When unstrained GaSb (zinc blende, F-43m) is measured, the highest zone-centre phonon is 225.6 cm⁻¹ (Raman scattering). Calculations on gallium antimonide ((001) plane strained biaxially by +2%, remaining dimensions unchanged) with LDA (remark: without LO-TO splitting) yield a highest zone-center phonon frequency of 219 cm⁻¹. Experiment gives BAs (zinc blende, F-43m) a highest zone-centre phonon of 697.7 cm⁻¹ (single crystal, Raman spectroscopy). Calculations on BAs in P63/mmc with GFN1-xTB (tight binding) (remark: without LO-TO splitting) yield a highest zone-center phonon frequency of 851 cm⁻¹. Calculations on thortveitite-type yttrium disilicate (uniaxial ε_[010] = +1.5%, ε<sub>⊥</sub> = 0) with MACE-MPA-0 (machine-learned potential) (remark: without LO-TO splitting) yield a highest zone-center phonon frequency of 1032 cm⁻¹. Calculations on Cu<sub>5</sub>YBa<sub>2</sub>S<sub>6</sub> in C2/m, monoclinic with MACE-MPA-0 (machine-learned potential) (remark: without LO-TO splitting) yield a highest zone-center phonon frequency of 363 cm⁻¹. Calculations on Cu<sub>3</sub>Co<sub>7</sub> in P3m1, trigonal with PET-OMat-S (machine-learned potential) (remark: without LO-TO splitting) yield a highest zone-center phonon frequency of 295 cm⁻¹. With PET-OMat-S (machine-learned potential), we obtain for CrTiC<sub>2</sub> in P4/mmm, tetragonal (lattice parameters set to TiNbC<sub>2</sub> values) (remark: without LO-TO splitting) a highest zone-center phonon frequency of 532 cm⁻¹. Calculations on AlGa<sub>2</sub>As<sub>3</sub> in Imm2, orthorhombic (-1% equibiaxial strain in (001)) with LDA (remark: without LO-TO splitting) yield a highest zone-center phonon frequency of 371 cm⁻¹. Calculations on ordered Hg<sub>0.5</sub>Cd<sub>0.5</sub>S<sub>0.5</sub>Te<sub>0.5</sub> in P-4m2, tetragonal with PBE (remark: without LO-TO splitting) yield a highest zone-center phonon frequency of 231 cm⁻¹. When ZnO (P63mc) is measured, the highest zone-centre phonon is 552 cm⁻¹ (the silent B1 mode, at 10 K, by inelastic neutron scattering, on a single crystal). Calculations on zinc oxide (+1% strain applied along the [1-100] axis) with LDA (remark: without LO-TO splitting) yield a highest zone-center phonon frequency of 550 cm⁻¹. Measurements on unstrained Si3N4 (P63/m) find a highest zone-centre phonon of 1047 cm⁻¹ (Raman). Calculations on β-silicon nitride (+1% strain applied along the [0001] axis) with PBE (remark: without LO-TO splitting) yield a highest zone-center phonon frequency of 1019 cm⁻¹. Calculations on ZnCdSnO<sub>3</sub> in Imm2, orthorhombic with MACE-MPA-0 (machine-learned potential) (remark: without LO-TO splitting) yield a highest zone-center phonon frequency of 409 cm⁻¹. With MACE-MPA-0 (machine-learned potential), we obtain for SnTi<sub>2</sub>SrO<sub>6</sub> in P4/mmm, tetragonal (remark: without LO-TO splitting) a highest zone-center phonon frequency of 684 cm⁻¹.